[DFT-HSE06] Ag2CdGeS4 in Pmn21: theoretical band-gap energy = 1.77 eV [experiment: Ag2CdGeS4 (orthorhombic): band gap = 2.32 eV]
[DFT-r2SCAN] Gd2I2Si in P-3m1: shear modulus μ = 11 GPa, Young's modulus = 27 GPa
[DFT-r2SCAN] La2Se4Sr in I-42d: highest principal lattice thermal conductivity (LTC) at 300 K from an r2SCAN phonon BTE calculation = 1.45 W/(m·K)
[r²SCAN+rVV10] Ba2Bi3 (100) in Immm: electron work function = 3.06 eV
[DFT-r2SCAN] MgNi6Pr12 in Im-3: V/N = 27.6 Å3/atom
[rev-vdW-DF2] SbSeI (antimony selenoiodide) in Pnma: crystal density = 5.70 g/cm3, decomposition energy ΔE_d (compound minus competing phases) = -37 meV/atom [experiment: density = 5.8 g/cm³ (single crystal)]
[r²SCAN, from the Fermi surface] Cu2MgPd6 in P42/mnm: mean plasma frequency = 4.48 eV
[DFT (LDA)] Cr11Mo5 in Pm: bulk modulus K = 289 GPa
[G0W0 with spin-orbit coupling] Na2ZnGeSe4 in I-4: theoretical band-gap energy = 3.21 eV
[r²SCAN+rVV10] β-niobium oxynitride: shear modulus μ = 126 GPa, Young's modulus = 328 GPa
[DFT-r2SCAN] Ga2MgN4Si in I-42m: crystal density = 4.70 g/cm3, decomposition energy ΔE_d (compound minus competing phases) = 29 meV/atom, cohesion energy = 4.88 eV/atom
[HSE06+D3] In2SeSn in I-42d: V/N = 31.6 Å3/atom
[HSE06 with spin-orbit coupling where it matters, over all directions] Ba2InNbO6 (barium indium niobate) in Fm-3m, carriers: electrons: conduction-band effective mass = 2.39 m0
[r²SCANh] NaNb5O15Rb4 in Pm: V/N = 13.5 Å3/atom
[DFT-r2SCAN] ScZnAl in Immm: V/N = 17.7 Å3/atom
[r²SCANh] BaCClNS in P21/m: V/N = 23.5 Å3/atom [experiment: volume = 23.32 Å³/atom (diffraction)]
[DFT-r2SCAN] ZnCN2 (zinc cyanamide) in P42/mmc, (112) slab: surface formation energy = 0.38 J m-2
[r²SCAN+U] high-temperature clinopyroxene CrLiO6Si2 (110): surface formation energy = 1.15 J m-2
[DFT-r2SCAN] boron sillenite (BBi12O20): enthalpy of formation = -1.34 eV/atom
[DFT-r2SCAN] AlCHf2 MAX phase: bandwidth of hyperbolic dispersion = 0.00 eV, C* = 5, CIE L* = 71, red–green coordinate a* = 3, CIELAB b* = 4, minimum plasma energy over polarizations = 2.39 eV
[r²SCAN, from the Fermi surface] Sr2CuGa in R3m: mean plasma frequency = 3.19 eV
[AMSET without the carriers' screening of phonons (r²SCAN's bands fitted to HSE06's, with spin-orbit coupling)] Ag2MgSe4Si in I-4: AMSET electron drift mobility at T = 600 K = 97 cm²/Vs, AMSET power factor at 600 K and optimal electron doping = 4.3 μW/(cm K²), thermoelectric power from AMSET for 10¹⁹ electrons/cm³ at 600 K = -184 μV/K, maximum figure of merit zT under electron doping at 600 K using an assumed lattice thermal conductivity = 0.22, μ_e (AMSET, 600 K, second-best axis) = 94 cm²/Vs, intrinsic electron–polar-phonon scattering rate at 600 K = 81.8 per ps
[r²SCAN+rVV10] In3PTe3 (02-21) in R3m (remark: may be polar): surface formation energy = 0.54 J m-2
[r²SCAN's bands fitted to HSE06's (with spin-orbit coupling)] CdMg4Te5 in P3m1: E_g used (HSE06+SOC) = 2.21 eV
[DFT-r2SCAN] Cs12K3Au4 in Im-3m: minimum plasma energy over polarizations = 1.37 eV, second-largest principal plasma energy ħω_p as a fraction of the largest = 1, total solar absorptance of a smooth, flat surface = 64 %, visible light transmittance of a film 10 nm thick = 89 %, −ε_1/ε_2 at 633 nm = 0.85, reflectance at 633 nm = 42 %
[DFT-r2SCAN] Sc4Pt3Al16 in P4/mmm, (111) surface: surface formation energy = 1.38 J m-2
[DFT-r2SCAN] Cd5Se4S in R3m: net magnetization = 0.00 μ_B/atom
[DFT-r2SCAN] MnNiSi in P63/mmc: enthalpy of formation = -0.46 eV/atom
[r²SCAN+U] Mn2O8Sn3 in P63mc: maximum atomic magnetic moment μ_max = 4.21 Bohr magnetons, saturation magnetic polarisation J_s = 0.00 T, lowest energy among non-FM spin configurations, referenced to FM = -9 meV per magnetic atom
[DFT-HSE06] Ca2InN4Sb in Pmn21: theoretical band-gap energy = 2.02 eV
[Boltzmann equation in r²SCAN] Mg2O3Zn in P-3m1: r2SCAN BTE coherent share of κ_lat at 300 K = 3.96 %, ratio of maximum to minimum directional lattice thermal conductivity at 300 K from the Boltzmann transport equation with the r2SCAN functional = 1.59, lattice thermal conductivity along the least conductive direction at 300 K (r2SCAN) = 9.00 W/(m·K), r2SCAN BTE mode-averaged phonon linewidth normalized by frequency at 300 K = 1.92 %, orientation-averaged phonon thermal conductivity at 300 K from r²SCAN Boltzmann transport calculations = 12.54 W/(m·K)
[DFT-r2SCAN] TaPd2 in Immm: shear modulus μ = 78 GPa, Young's modulus = 209 GPa